As measured, Sr3CaRu2O9 (P21/c) has a = 17.154, b = 5.689, c = 9.863 Å (powder, diffraction, on the paper's own axes). We ran r²SCAN on Sr3CaRu2O9 [P21/c] (remark: not the ground state) and found that its unit-cell parameter a is 14.03 angstrom, its cell length b is 5.720 angstrom, its c lattice constant is 9.870 angstrom and its conventional unit cell angle β is 90.02 degrees.
When CuAg3Hg2Sn2S4Se4 [P1] is calculated with PET-OMAD-S (machine-learned potential), the G_VRH is 14.54 GPa, the Young's modulus E in the Hill approximation is 40.13 GPa, the Γ-point frequency of the computational cell's topmost phonon branch is 314.4 cm^-1, the alloy formation enthalpy from the P1 parent compounds Cu₂HgSnS₂Se₂ and Ag₂HgSnS₂Se₂ is 6.862 meV/atom, the polycrystalline Poisson's ratio ν (Hill average) is 0.380 and the longitudinal wave velocity of the polycrystalline aggregate is 3.483 km/s.
When the (100) surface of Li2SrSnSe4 [I-42m] (7.0 Å film) is calculated with r²SCAN, the electron affinity (EA) is 3.9 eV.
We ran PBEsol on a Zn_Cu center in CuPSe [Pnma] (substituted fraction x = 1/8) and found that its density of states within about 0.4 eV of the Fermi energy is 0.211 states/eV per atom.